Computed values

## TiCo2Al2 in R3m, #160, -3% uniaxial strain along [0001], other dimensions held
MS0 results
density of states within about 0.2 eV of the Fermi level: 0.796 states/eV per atom
spin polarisation near the Fermi level: -18.33 %
largest spin moment on one atom: 1.386 μB

## CaMgNiGa2 in P4/mmm, #123
GGA-PBEsol results
density of states within about 0.2 eV of the Fermi level: 0.505 states/eV per atom

## TaW2C in Cmmm, #65
DFT-LDA results
density of states within about 0.2 eV of the Fermi level: 0.634 states/eV per atom
mean Fermi velocity: 3.529 10⁵ m/s

## vanadium disulfide in P42/mnm, #136
DFT-LDA results
density of states within about 0.2 eV of the Fermi level: 0.774 states/eV per atom

## HfTiMoPd in P4mm, +1.2% biaxial strain in the (001) plane
HSE06 hybrid DFT results
density of states within about 0.2 eV of the Fermi level: 0.486 states/eV per atom
mean Fermi velocity: 5.450 10⁵ m/s

## Ti2S in P63/mmc, #194, on the lattice of Ti2Se
r²SCAN+SOC results
density of states within about 0.2 eV of the Fermi level: 0.808 states/eV per atom

## hcp cobalt
HSE06 hybrid DFT results
density of states within about 0.2 eV of the Fermi level: 0.495 states/eV per atom
spin polarisation near the Fermi level: -62.05 %
largest spin moment on one atom: 2.044 μB
measured: ordered moment = 1.71 μB (powder, for Co)

## Ta4Mo3 in P6/mmm, #191
HSE06 hybrid DFT results
density of states within about 0.2 eV of the Fermi level: 0.707 states/eV per atom
shear modulus (Hill average): 66.16 GPa
Young's modulus (Hill average): 181.3 GPa
elastic constant C11: 364.8 GPa
elastic constant C12: 208.0 GPa
elastic constant C13: 147.3 GPa